Sr₂MgCdSn₄O₁₂ (space group No. 146) by HSE06 hybrid DFT → computed fundamental gap including spin–orbit effects 3.75 eV, theoretical density 6.13 g/cm³, energy relative to competing phases 53 meV atom⁻¹
BaSr₃Ti₄O₁₂ (space group No. 107) by HSE06 hybrid DFT → computed fundamental gap including spin–orbit effects 3.34 eV [expt.: Ba0.25Sr0.75TiO3 (alloy, Pm-3m): band gap 3.4 eV (film, UV-vis spectrophotometry)]
K₄TaNb₃O₈F₈ (space group No. 13) by r2SCANh → computed fundamental gap including spin–orbit effects 3.80 eV, theoretical density 4.02 g/cm³, energy relative to competing phases 24 meV atom⁻¹
Pb₂S₅ (space group No. 5), temperature: 300, bands: hse06, carriers: holes, doping: 19 by derived from HSE06 and from r2SCAN's bands fitted to HSE06's (with spin-orbit coupling) → computed fundamental gap including spin–orbit effects 1.58 eV
TaNb2B3O12 (space group I41/amd) by HSE06 hybrid DFT → computed fundamental gap including spin–orbit effects 4.52 eV, theoretical density 6.21 g/cm³, energy relative to competing phases 0 meV atom⁻¹
CdSb₂O₄ (space group No. 135), temperature: 900, carriers: holes, doping: 19 by r2SCAN's bands with HSE06's correction to the gap (with spin-orbit coupling) → computed fundamental gap including spin–orbit effects 3.71 eV
TlNi₃ScHf₃Te₈ (space group No. 8) by HSE06 hybrid DFT → computed fundamental gap including spin–orbit effects 0.38 eV
Ba2Te7O16 (space group C2) by HSE06 hybrid DFT → computed fundamental gap including spin–orbit effects 4.09 eV, energy relative to competing phases 48 meV atom⁻¹
cubic strontium germanate, temperature: 300, bands: hse06, carriers: electrons, doping: 19 by derived from HSE06 and from r2SCAN's bands fitted to HSE06's (with spin-orbit coupling) → computed fundamental gap including spin–orbit effects 2.01 eV [expt.: band gap 2.7 eV (cubic perovskite)]
Rb₄LiSn₈TeBr₁₉ (space group No. 1) by HSEsol → computed fundamental gap including spin–orbit effects 2.57 eV, energy relative to competing phases 24 meV atom⁻¹
MgBeMn₂Ga₃AlMo₃O₁₆ (space group No. 156) by HSE06 hybrid DFT → computed fundamental gap including spin–orbit effects 2.34 eV, theoretical density 5.43 g/cm³, energy relative to competing phases 35 meV atom⁻¹
Hf₄Zr₆Co₉AuSn₂Bi₈ (space group No. 81), temperature: 900, carriers: electrons, doping: 19 by r2SCAN's bands with HSE06's correction to the gap (with spin-orbit coupling) → computed fundamental gap including spin–orbit effects 1.17 eV
Be2Hf7O16 (space group Fm-3m) by HSE06 hybrid DFT → computed fundamental gap including spin–orbit effects 3.88 eV
Cu₂CdP₈ (space group No. 14), temperature: 300, carriers: holes, doping: 19 by r2SCAN's bands with HSE06's correction to the gap (with spin-orbit coupling) → computed fundamental gap including spin–orbit effects 1.29 eV
alpha-magnesium hydride, temperature: 300, bands: hse06, carriers: electrons, doping: 19 by derived from HSE06 and from r2SCAN's bands fitted to HSE06's (with spin-orbit coupling) → computed fundamental gap including spin–orbit effects 4.85 eV
InAlSb₂ (space group No. 122), temperature: 300, carriers: electrons, doping: 19 by r2SCAN's bands with HSE06's correction to the gap (with spin-orbit coupling) → computed fundamental gap including spin–orbit effects 1.13 eV